Simulation summary

[DFT (PBE)] trigonal Mg₄GeSiO₈ in P3m1, (0001) biaxial strain, ε = +1.5%: mean atomic volume = 11.3 Å^3/atom
[PET-OMat-S (machine-learned potential)] TaNbC2 in P-6, +2.4% biaxial strain in the (0001) plane: mean atomic volume = 12.8 Å^3/atom
[PBE+D3(BJ)] CaMg3H8 in Immm, at 6 GPa: mean atomic volume = 9.9 Å^3/atom
[PET-OMat-S (machine-learned potential)] monoclinic RuTaS₄ in P2₁/c, at a pressure of 5 GPa: mean atomic volume = 16.4 Å^3/atom
[DFT (r2SCAN)] tetragonal WSi₂ in I4/mmm: mean atomic volume = 13.4 Å^3/atom; vs observed: volume 13.48 Å³/atom (diffraction)
[Tersoff (force field)] 3C-SiC in F-43m: mean atomic volume = 9.8 Å^3/atom; vs observed: volume 10.35 Å³/atom (diffraction)
[DFT (LDA)] rock-salt CdTe: mean atomic volume = 26.3 Å^3/atom; vs observed: CdTe (F-43m): volume 34.01 Å³/atom (diffraction)
[PET-OMat-S+D3(BJ) (machine-learned potential)] wurtzite InAs in P63mc, -1% biaxial strain in the (0001) plane: mean atomic volume = 28.2 Å^3/atom; vs observed: unstrained InAs (F-43m): volume 27.79 Å³/atom (diffraction)
[DFT (PBEsol)] cubic NiSi₂ in Fm3̄m: mean atomic volume = 13.0 Å^3/atom; vs observed: volume 13.17 Å³/atom (diffraction)
[WC] trigonal Cd₂SSe in P3m1: mean atomic volume = 26.6 Å^3/atom
[GFN1-xTB (tight binding)] Ge2C3 in R3m: mean atomic volume = 11.5 Å^3/atom
[SevenNet-0 (machine-learned potential)] tetragonal NaCaO₂ in P4/mmm: mean atomic volume = 14.0 Å^3/atom
[DFT (PBEsol)] rhombohedral HfLi₈O₆ in R3̄, (0001) biaxial strain, ε = +2.4%: mean atomic volume = 9.0 Å^3/atom
[PBEsol+D3(BJ)-ATM+SOC] rhombohedral BiAl₄As₂Sb in R3m: mean atomic volume = 25.8 Å^3/atom
[DFT (PBEsol)] tetragonal AuCuAg in I4mm, at a pressure of 16 GPa: mean atomic volume = 13.8 Å^3/atom
[PET-OMAD-S (machine-learned potential)] tetragonal Sn₄PbS₅ in I4/mmm: mean atomic volume = 24.0 Å^3/atom
[optB88-vdW] trigonal SiGe₅C₂ in P3m1: mean atomic volume = 19.3 Å^3/atom
[DFT (r2SCAN)] In4O4SeS in P-6m2, -1% biaxial strain in the (0001) plane: mean atomic volume = 15.2 Å^3/atom
[PET-MAD-S 1.6 (machine-learned potential)] monoclinic Bi₂In₂Li₃ in C2/m: mean atomic volume = 24.1 Å^3/atom
[MACE-MPA-0 (machine-learned potential)] trigonal B₃As₂Sb in P3m1, -1.6% strain applied along the [0001] axis: mean atomic volume = 15.3 Å^3/atom
[DFT (PBEsol)] monoclinic GeC₃O₈ in C2: mean atomic volume = 8.9 Å^3/atom
[DFT (LDA)] Au2V3S6Te in P-62m: mean atomic volume = 16.4 Å^3/atom
[PET-OMAD-S+D3(BJ) (machine-learned potential)] BaCaHfTiO6 in I-4, at 2.5 GPa: mean atomic volume = 12.2 Å^3/atom
[SevenNet-l3i5 (machine-learned potential)] hexagonal AgMo in P6̄m2: mean atomic volume = 16.6 Å^3/atom